MgO (Fm-3m)
functional: GGA-PBEsol
calculated band gap: 4.4 eV
experiment: band gap = 7.8 eV (magnesia)

ZrSnS4, atomically thin sheet
functional: HSE
calculated band gap: 1.2 eV

GeSc2Te4, atomically thin sheet
functional: HSE
calculated band gap: 1.4 eV

4H-SiC, -2.4% biaxial strain in (0001), no Poisson relaxation
functional: PBE0
calculated band gap: 4.0 eV
experiment: unstrained SiC (4H, P63mc): band gap = 3.26 eV (indirect)

SnGeS2, sheet
functional: LDA (VWN)
calculated band gap: 1.0 eV

orthorhombic ordered Zr0.5Ti0.5O2 (Cmmm)
functional: HSE
calculated band gap: 3.6 eV
experiment: Zr0.5Ti0.5O2 (alloy, Pbcn): band gap = 3.65 eV (diffuse reflectance at room temperature)

monoclinic Ga2Al2As3Sb (Pm)
functional: LDA
calculated band gap: 0.7 eV

orthorhombic Ba2YTaF12 (C222), -2% uniaxial deformation along [010]
functional: GLLB-SC
calculated band gap: 8.3 eV

trigonal LiAgGa2O4 (P3m1), -1.2% uniaxial deformation along [0001]
functional: revPBE+D3
calculated band gap: 0.0 eV

Mn6AuInC2 (P4/mmm)
functional: GGA-PBE
calculated band gap: 0.0 eV

tetragonal CaIn2Te4 (I-4)
functional: WC
calculated band gap: 1.0 eV

GeTi2O6 (C2)
functional: r2SCAN0
calculated band gap: 6.5 eV